Calculated properties

compound & space group & case & theory & remark & result & expt. \\
\hline
rock-salt SrSe & - & -2.4% uniaxial strain along [110] & GW (G₀W₀@PBE) & - & calculated E_g^dir 3.943 eV & unstrained SrSe (NaCl structure, Fm-3m): smallest direct gap = 4.47 eV (2 K, at X) \\
Y2C & R-3m & +1.5% biaxial strain in the (0001) plane & DFT-PBEsol & - & strain energy 5.974 meV atom⁻¹; mean in-plane normal stress in the tension-positive convention 2.703 GPa & - \\
chalcopyrite ZnSnSb₂ & - & - & DFT-PBEsol & without LO-TO splitting & maximum zone-center phonon frequency (no LO-TO splitting) 202 cm-1 & - \\
KInTe2 & I4/mcm & - & DFT-PBEsol & without LO-TO splitting & maximum zone-center phonon frequency (no LO-TO splitting) 184 cm-1 & - \\
TaVN₂ & #25 & on the lattice of TaNbN2 & r2SCAN+SOC & - & DOS within ~0.2 eV of E_F 0.068 states/eV per atom & - \\
NiAs-type IrSn & P63/mmc & -1.6% biaxial strain in the (0001) plane & optB88-vdW & - & cell volume per atom 20.2 Å3/atom & unstrained IrSn (P63/mmc): volume = 19.05 Å³/atom (diffraction) \\
wurtzite AlN & - & at 4.5 GPa & DFT-PBEsol & - & calculated bandgap 4.29 eV & AlN (adamantine, P63mc) at ambient pressure: band gap = 6.2 eV (300 K) \\
WSi₃C₄ & #156 & - & PET-OMAD-S (machine-learned potential) & - & bulk elastic modulus 220 GPa & - \\
fcc Ru & - & - & DFT-PBEsol & - & cell volume per atom 13.4 Å3/atom & Ru (P63/mmc): volume = 13.55 Å³/atom (diffraction) \\
Ru₂GeTa & #123 & - & DFT-PBEsol & without LO-TO splitting & maximum zone-center phonon frequency (no LO-TO splitting) 212 cm-1 & - \\
TiMoN2 & P63/mmc & - & DFT-PBEsol & - & cell volume per atom 9.6 Å3/atom & - \\
ScCuS₂ & #156 & -0.8% uniaxial strain along [0001] & DFT-PBEsol & - & effective mass of electrons 0.68 m_e & - \\